DFT results

hexagonal Ho6FeBi2 (space group P-62m) was studied in r2SCAN+rVV10, where its shear modulus G equals 37.2 GPa, its Young's modulus E equals 93.1 GPa, its Poisson ratio equals 0.25, its D_calc equals 9.99 g/cm3, its K equals 62.0 GPa and its A_U equals 0.39.
Within r2SCAN+rVV10, monoclinic Ba2SiTe2Se2 (space group P21/m) is found to have a shear modulus G of 15.6 GPa, a Young's modulus E of 40.1 GPa, a Poisson ratio of 0.28, a D_calc of 5.11 g/cm3, a K of 30.1 GPa and an A_U of 1.4.
trigonal LiPdGaF6 (space group P-31c) was studied in r2SCAN meta-GGA, where its shear modulus G equals 38.3 GPa, its Young's modulus E equals 100 GPa, its Poisson ratio equals 0.31, its D_calc equals 4.83 g/cm3, its K equals 85.5 GPa and its A_U equals 1.0.
Within r2SCAN meta-GGA, rhombohedral RbSbF6 (space group R-3) is found to have a shear modulus G of 10.1 GPa, a Young's modulus E of 25.4 GPa, a Poisson ratio of 0.26, a D_calc of 4.14 g/cm3, a K of 17.5 GPa and an A_U of 1.1.
Within r2SCAN+rVV10, Bi2Se2S (space group R-3m) is found to have a shear modulus G of 20.9 GPa, a Young's modulus E of 52.1 GPa, a Poisson ratio of 0.25, a D_calc of 7.20 g/cm3, a K of 30.6 GPa and an A_U of 1.7.
CaZnF4 (space group I41/a) was studied in r2SCAN meta-GGA, where its shear modulus G equals 18.4 GPa, its Young's modulus E equals 51.1 GPa, its Poisson ratio equals 0.39, its D_calc equals 3.97 g/cm3, its K equals 77.5 GPa and its A_U equals 8.1.
Within r2SCAN meta-GGA, monoclinic CuZn2TeO6 (space group P21/c) is found to have a shear modulus G of 57.8 GPa, a Young's modulus E of 153 GPa, a Poisson ratio of 0.32, a D_calc of 6.48 g/cm3, a K of 127 GPa and an A_U of 1.5.
Within r2SCAN meta-GGA, orthorhombic TiFeSi (space group Amm2) is found to have a shear modulus G of 99.6 GPa, a Young's modulus E of 247 GPa, a Poisson ratio of 0.24, a D_calc of 5.53 g/cm3, a K of 158 GPa and an A_U of 1.3. When TiFeSi (ordered Fe2P-type superstructure, orthorhombic, Ima2) is measured, the density is 5.57 g/cm³ (directly measured density).
Within r2SCAN meta-GGA, Li7TaO6 (space group R3) is found to have a shear modulus G of 64.2 GPa, a Young's modulus E of 160 GPa, a Poisson ratio of 0.24, a D_calc of 4.22 g/cm3, a K of 103 GPa and an A_U of 0.39.
cubic U3Si (space group Pm-3m) was studied in r2SCAN meta-GGA, where its shear modulus G equals 78.4 GPa, its Young's modulus E equals 198 GPa, its Poisson ratio equals 0.26, its D_calc equals 16.1 g/cm3, its K equals 141 GPa and its A_U equals 2.8. Experiment gives U3Si (D0c type, I4/mcm) a density of 15.3 g/cm³. Experiment gives U3Si (I4/mcm) a Young's modulus of 189.27 GPa (293 K) and a bulk modulus of 101.8 GPa.
Within r2SCAN meta-GGA, orthorhombic AgZnAl6 (space group Amm2) is found to have a shear modulus G of 31.2 GPa, a Young's modulus E of 84.1 GPa, a Poisson ratio of 0.35, a D_calc of 4.34 g/cm3, a K of 92.5 GPa and an A_U of 0.37.
triclinic PdAuF5 (space group P-1) was studied in r2SCAN meta-GGA, where its shear modulus G equals 17.6 GPa, its Young's modulus E equals 45.5 GPa, its Poisson ratio equals 0.29, its D_calc equals 6.26 g/cm3, its K equals 31.1 GPa and its A_U equals 6.6.
Within r2SCAN+rVV10, triclinic C5H9N2NaO6 (space group P-1) is found to have a shear modulus G of 6.0 GPa, a Young's modulus E of 16.6 GPa, a Poisson ratio of 0.37, a D_calc of 1.67 g/cm3, a K of 19.4 GPa and an A_U of 3.9.
Within r2SCAN+U, monoclinic Li3TiF6 (space group C2/c) is found to have a shear modulus G of 28.9 GPa, a Young's modulus E of 73.3 GPa, a Poisson ratio of 0.27, a D_calc of 2.92 g/cm3, a K of 52.2 GPa and an A_U of 0.27.
tetragonal MgRu2B2 (space group P4/mbm) was studied in r2SCAN meta-GGA, where its shear modulus G equals 109 GPa, its Young's modulus E equals 283 GPa, its Poisson ratio equals 0.30, its D_calc equals 7.79 g/cm3, its K equals 232 GPa and its A_U equals 0.54.
tetragonal Y2Ir4CuSi3 (space group P-4m2) was studied in r2SCAN meta-GGA, where its shear modulus G equals 54.1 GPa, its Young's modulus E equals 148 GPa, its Poisson ratio equals 0.37, its D_calc equals 11 g/cm3, its K equals 189 GPa and its A_U equals 0.27.